Simulation summary

compound & space group & functional & result & lab value \\
\hline
2H-tungsten diselenide & - & Boltzmann equation in r2SCAN+rVV10 & coherence fraction κ$_{C}$/(κ$_{P}$ + κ$_{C}$) at 300 K from r2SCAN BTE calculations 0.08 %; highest-to-lowest directional ratio of lattice thermal conductivity κ$_{l}$ at 300 K obtained by solving the BTE with r2SCAN force constants 21.05; smallest principal value of the lattice thermal conductivity tensor at 300 K from the Boltzmann transport equation with r²SCAN 2.74 W/mK; average phonon linewidth-to-frequency ratio at 300 K from the Boltzmann transport equation with r2SCAN 0.21 %; BTE-calculated mean phonon thermal conductivity κ$_{ph}$ at 300 K using the r²SCAN functional 39.35 W/mK; average lattice thermal conductivity at 300 K for a grain size of 20 nm (r2SCAN+rVV10) 5.81 W/mK & thermal conductivity = 2.45 W/(m K) (along c, 295 K, time-domain thermoreflectance) \\
monoclinic zirconium molybdate & C2/c & Boltzmann equation in r2SCAN & coherence fraction κ$_{C}$/(κ$_{P}$ + κ$_{C}$) at 300 K from r2SCAN BTE calculations 20.91 %; highest-to-lowest directional ratio of lattice thermal conductivity κ$_{l}$ at 300 K obtained by solving the BTE with r2SCAN force constants 1.38; smallest principal value of the lattice thermal conductivity tensor at 300 K from the Boltzmann transport equation with r²SCAN 1.91 W/mK; average phonon linewidth-to-frequency ratio at 300 K from the Boltzmann transport equation with r2SCAN 2.89 %; average κ$_{L}$ (r2SCAN, 300 K) 2.29 W/mK & - \\
STe$_{4}$Zn$_{5}$ & R3m & Boltzmann equation in r2SCAN & coherence fraction κ$_{C}$/(κ$_{P}$ + κ$_{C}$) at 300 K from r2SCAN BTE calculations 2.00 %; highest-to-lowest directional ratio of lattice thermal conductivity κ$_{l}$ at 300 K obtained by solving the BTE with r2SCAN force constants 1.03; smallest principal value of the lattice thermal conductivity tensor at 300 K from the Boltzmann transport equation with r²SCAN 5.94 W/mK; average phonon linewidth-to-frequency ratio at 300 K from the Boltzmann transport equation with r2SCAN 3.40 %; average κ$_{L}$ (r2SCAN, 300 K) 6.1 W/mK & - \\
BeTe$_{2}$Zn & P$\bar{4}$m2 & Boltzmann equation in r2SCAN+rVV10 & coherence fraction κ$_{C}$/(κ$_{P}$ + κ$_{C}$) at 300 K from r2SCAN BTE calculations 0.19 %; highest-to-lowest directional ratio of lattice thermal conductivity κ$_{l}$ at 300 K obtained by solving the BTE with r2SCAN force constants 1.20; smallest principal value of the lattice thermal conductivity tensor at 300 K from the Boltzmann transport equation with r²SCAN 18.85 W/mK; average phonon linewidth-to-frequency ratio at 300 K from the Boltzmann transport equation with r2SCAN 0.51 %; BTE-calculated mean phonon thermal conductivity κ$_{ph}$ at 300 K using the r²SCAN functional 21.36 W/mK; average lattice thermal conductivity at 300 K for a grain size of 20 nm (r2SCAN+rVV10) 4.08 W/mK & - \\